Simulation summary

crystal; space group; system; experiment; theory; remark; result
Sr3Cd2InAl6Sb3; P31m, No. 157; -; -; PET-OMAD-S (machine-learned potential); -; "modulus of rigidity (Hill average) 6.33 GPa; VRH-averaged elastic modulus E 18.06 GPa; max. Γ phonon freq. (computed cell) 267.8 1/cm"
Ni3Zn; Pm-3m; Cu substituting for Zn, 25% Cu; -; AM05; -; "average DOS within approximately ±0.4 eV of the Fermi level 1.283 states/eV per atom; near-E_F spin polarization -37.52 %; net μ_spin per cell 5.043 μ_B; maximum spin magnetic moment on a single atom 0.440 μ_B"
TiWS4; Cm, No. 8; -; -; rev-vdW-DF2; -; volume 18.3 Å3/atom
Al6As2PSb3; Cm, No. 8; -; -; PBEsol; -; volume 25.6 Å3/atom
tetragonal strontium tungstate; -; point defect V_O^0, 24-atom cell; -; PBEsol; -; "calculated largest gap near E_F 2.557 eV; calculated energy gap between occupied and unoccupied states 1.708 eV"
vacancy-ordered double perovskite cesium hexachloroplumbate(IV); -; point defect Sb_Pb, 1 in 4; -; PBE; -; "lattice parameter a 10.79 Å; relative change in volume per atom -0.936 %"
Ba2CuHgS4; P4/mmm; Ga substituting for Hg, 1 in 4; -; PBEsol; doubtful; ΔE_sub 0.40 eV
Hf3WAl2C2; P3m1; Si substituting for C (next to 3 Hf and 3 W), 25% Si; -; r²SCAN; -; average DOS within approximately ±0.4 eV of the Fermi level 0.377 states/eV per atom
potassium nitrate phase IV(010); Pnma, No. 62; 7.9 Å film; -; LDA; -; surface formation energy 0.36 J/m²
ScAlBr4Cl2; P-1, No. 2; -; -; PBE; -; "calculated density 3.602 g cm⁻³; ⟨d_NN⟩ 2.469 Å; lattice parameter a 6.455 Å; length of lattice vector b 6.462 Å; lattice constant c 6.856 Å; mean bond length at the Cl site for 2-fold coordination 2.452 Å"
Li2Fe2CS; P4mm; N substituting for C, 1 in 4; -; PBEsol; -; ΔE_sub -0.88 eV
zinc blende aluminum nitride(110); -; 9.3 Å film; AlN (F-43m): smallest direct gap = 5.93 eV (film, spectroscopic ellipsometry); HSE06@PBE; -; calculated minimum vertical band gap 4.213 eV
Co2Ag2SiGe3; Pm, No. 6; -; -; PET-OMat-S (machine-learned potential); -; volume 15.6 Å3/atom
GeScSbTe4; R3m, No. 160; -; -; rev-vdW-DF2; -; volume 30.3 Å3/atom
Pt2GeSi; Pmn21; -; -; MACE-MPA-0 (machine-learned potential); -; "modulus of rigidity (Hill average) 53.78 GPa; VRH-averaged elastic modulus E 146.0 GPa"
PtCu(110); P4mm, No. 99; 7.7 Å film; -; LDA; -; average DOS within approximately ±0.2 eV of the Fermi level 0.771 states/eV per atom